First-principles data

r2SCAN meta-GGA predicts that Heusler AlTaNi2 has a volume of 13.1 Å³ per atom. r2SCAN+rVV10 gives Th3Ca3Sb2Se6 (No. 146) a volume of 26.5 Å³ per atom. DFT (PBE) predicts that Bi2GeO4F2 (No. 139) has a volume of 12.5 Å³ per atom. DFT (PBE) gives rock-salt lithium chloride a volume of 17.1 Å³ per atom. Experimentally, LiCl (Fm-3m) has a volume of 17.00 Å³/atom (diffraction). r2SCAN meta-GGA gives Sr2CO6S (No. 6) a volume of 13.7 Å³ per atom. r2SCAN meta-GGA gives Bi5Ca4Li7 (No. 82) a volume of 28.6 Å³ per atom. r2SCAN meta-GGA gives Mn4NaHTe4 (No. 82) a volume of 23.1 Å³ per atom. r2SCAN meta-GGA gives ThAgKS3 (No. 63) a volume of 26.4 Å³ per atom. DFT (PBEsol) predicts that Tl4Co4La (No. 87) has a volume of 19.2 Å³ per atom. DFT (PBE) gives HfEuO3 (No. 167) a volume of 13.9 Å³ per atom. r2SCAN meta-GGA predicts that IrS2 (iridium disulfide) (No. 205) has a volume of 15.6 Å³ per atom. As measured, IrS2 (Pnma) has a volume of 16.54 Å³/atom (diffraction). DFT (PBE) gives A15 AuZr3 a volume of 21.1 Å³ per atom. When AuZr3 (Pm-3n) is measured, the volume is 20.64 Å³/atom (diffraction). r2SCAN meta-GGA gives PbNa2K (No. 225) a volume of 32.5 Å³ per atom. HSE06 hybrid DFT gives BeB2O4 (No. 9) a volume of 7.1 Å³ per atom. r2SCAN meta-GGA predicts that PdZnRb2F6 (No. 87) has a volume of 15.8 Å³ per atom. r2SCAN+rVV10 gives Cs2Pt3Se4 (Fmmm) a volume of 28.5 Å³ per atom.